Computed values

[r2SCAN] UZr4N5 [I4/m, tetragonal]: nearest-neighbour Zr–N distance = 2.28 angstrom, nearest-neighbour U–N distance = 2.30 angstrom
[r2SCAN] LiEr2(SO4)2F3 [Pbcn]: magnitude of e²qQ/h at the S site = 1.19 MHz, max. NQR freq. (S) = 0.674 MHz
[r2SCAN+U] Ba3NiO5 [I4/mcm]: average Ba Bader charge = 1.56 e, average Ni Bader charge = 1.42 e, average O Bader charge = -1.22 e
[r2SCAN+rVV10] SrPbTe2 [P4/mmm, tetragonal]: formation energy per atom = -1.26 eV/atom
[r2SCAN] Ta5Sb [Cmmm, orthorhombic]: mean atoms-in-molecules (AIM) basin volume for Ta = 17.6 Å^3, mean atoms-in-molecules (AIM) basin volume for Sb = 22.5 Å^3
[r2SCAN] Mg8AgZn2 [C2/m, monoclinic]: nearest-neighbour Mg–Zn distance = 2.74 angstrom, nearest-neighbour Mg–Ag distance = 2.80 angstrom
[r2SCAN] Sr2ZnAl7 [P-4m2, tetragonal]: volume-normalised absorption cross-section of a small spherical particle in water over 400–700 nm = 8.9 μm²/μm³, volume-normalised absorption cross-section of a small spherical particle in water over 700–1350 nm = 4.9 μm²/μm³
[r2SCAN] KEuGe2O6 [C2/c, monoclinic]: electron effective mass along [010] = 36 mₑ
[r2SCAN] PdAu [Pm-3m, cubic]: volume = 16.3 Å³/atom
[r2SCAN+U] Rb3Sr2UO6 [C2/m, monoclinic]: site-resolved magnetic moment (U) = 0.91 Bohr magnetons
[r2SCAN] CaV2O6 [C222, orthorhombic]: per-atom electron population of the occupied V(3d) states = 2.9, VBM-referenced center of mass of the occupied V 3d partial DOS = -3.16 eV, per-atom electron population of the occupied O(2p) states = 4.8, VBM-referenced center of mass of the occupied O 2p partial DOS = -2.15 eV
[r2SCAN+rVV10] CdGeI4 [C2/m, monoclinic]: hole DOS mass mdh = 2.8 mₑ, NV (300 K) = 1.2e+20 cm^-3, valence-band separation Ev1 − Ev2 = 0.51 eV
[r2SCAN] C16 Zr2Fe: volume = 19.0 Å³/atom; vs experiment: volume 19.01 Å³/atom (diffraction)
[r2SCAN] Sc2Rh5GeB2 [P4/mbm]: absorptive part of the interband relative permittivity at 0.5 eV = 53, absorptive part of the interband relative permittivity at 0.75 eV = 44, absorptive part of the interband relative permittivity at 1 eV = 29, absorptive part of the interband relative permittivity at 1.25 eV = 22, absorptive part of the interband relative permittivity at 1.5 eV = 21, absorptive part of the interband relative permittivity at 2 eV = 18
[HSE06] Rb3BaAc2O6 [C2/m, monoclinic]: calculated minimum direct band gap = 0.15 eV
[r2SCAN shifted to the HSE06 gap + SOC] PbCdIn2Br6 [P4mm, tetragonal]: static refractive index n(0) = 2.13, high-frequency dielectric constant = 4.54, refractive index at a wavelength of 589 nm = 2.28, optical birefringence (λ → ∞) = 0.008, birefringence at 589 nm = 0.047, Abbe number (νd) = 8.7